formula  space group  case  theory  remark  result  experiment
CuCl  Pnnm, #58  -  r2SCAN+rVV10  -  computed least direct gap 1.13 eV  CuCl (F-43m): band gap = 3.4 eV (direct)
TcCl4  Fdd2, #43  -  r2SCAN+rVV10  -  formation energy -1.01 eV/atom  -
Be4LiRb3As4  Cm, #8  -  HSE06  -  computed least direct gap 2.29 eV  -
Ta2Tb3B10  P6/mmm, #191  -  PBE  -  bulk modulus 212 GPa  -
La2Pt3Ge5  Ibam  -  r²SCAN  -  formation energy -0.93 eV/atom  -
NbCsTe3  P63mc, #186  -  r²SCAN  -  density 5.38 g/cm³; cohesive energy 3.56 eV/atom; states at Fermi level 0.22 per eV per atom  -
ZrNiP  P63/mmc  -  r²SCAN  -  formation energy -1.25 eV/atom  -
NbLi2O3  C2/m, #12  -  r2SCAN+D4  -  volume 9.5 Å³/atom  -
AlTi5Y2Ge2  I4/mmm, #139  -  PBE  -  magnetic moment 0.07 μB/atom  -
AlTiZr  P63/mmc, #194  -  PBEsol  -  density 5.09 g/cm³; states at Fermi level 0.99 per eV per atom  -
LiSb3O8  C2/m, #12  -  LDA  -  density 6.21 g/cm³  -
Fe2CaS4  C2/c, #15  transition: Néel  r2SCAN linear response, mean field  -  mean-field Néel temperature by linear response 1701 K  -
MgLiP  P4/nmm, #129  -  r2SCANh  -  magnetic moment 0.00 μB/atom  -
KNa2PO4  I-42m  -  r²SCAN  -  electronic permittivity by r2SCAN 2.30  -
AlEuSiN3  P21, #4  -  HSE06  -  band gap by HSE06 2.48 eV  -
KCdInAs2  I-4m2  -  HSEsol  -  magnetic moment 0.00 μB/atom  -
Li2CdAl2Te5  C2  -  HSEsol  -  computed band gap 2.94 eV  -
LuSrCsCl6  P312, #149  -  PBE  -  density 2.88 g/cm³; energy above competing phases -3 meV/atom; cohesive energy 4.03 eV/atom  -
Li4SbS2Br3  P21/m, #11  -  HSE06  -  computed band gap 2.50 eV  -
Nb3Si  Cmcm, #63  -  r²SCAN  -  formation energy -0.45 eV/atom  -
CsCl-type CsI  Pm-3m, #221  -  HSE06  -  formation energy -1.67 eV/atom  formation enthalpy = -337 kJ/mol (298 K)
CdBiO2I  Amm2, #38  -  G0W0 with spin-orbit coupling  -  computed band gap 2.80 eV  CdBiO2I (alloy, I4/mmm): band gap = 2.52 eV (nanostructure, optical absorption edge)
PuRbO4  P4/mmm, #123  -  r²SCAN  -  volume 18.1 Å³/atom  -
Pd2MnPb  Fm-3m  -  r²SCAN  -  largest atomic moment 4.29 μB; magnetisation 0.76 T; size of the spin polarisation at Fermi level 3 %; lead of parallel spins over the best other order 5 meV per magnetic atom  -
GaLiH4  Pmn21, #31  -  r²SCAN  -  volume 10.6 Å³/atom  -
Na3AgTe2  R-3c  -  r²SCAN  -  density 3.80 g/cm³; energy above competing phases 49 meV/atom; cohesive energy 2.62 eV/atom  -
PrRuSi  P4/nmm  -  PBE  4f moments left out  magnetic moment 0.00 μB/atom  -
antiperovskite SnCr3N  -  -  PBE  -  density 7.74 g/cm³; energy above competing phases 105 meV/atom; cohesive energy 4.29 eV/atom; states at Fermi level 0.96 per eV per atom  -
Li2Fe4GeAs3  P4mm  -  r²SCAN  -  density 4.71 g/cm³; energy above competing phases 174 meV/atom; cohesive energy 3.59 eV/atom; states at Fermi level 0.36 per eV per atom  -
VRh2Sb  I4/mmm, #139  -  r²SCAN  -  magnetic moment 0.00 μB/atom  -
FeCoK2Te3  Cm, #8  -  r²SCAN  -  volume 30.8 Å³/atom  -
HfZrO2S2  R-3m  -  r2SCAN+rVV10  -  formation energy -2.78 eV/atom  -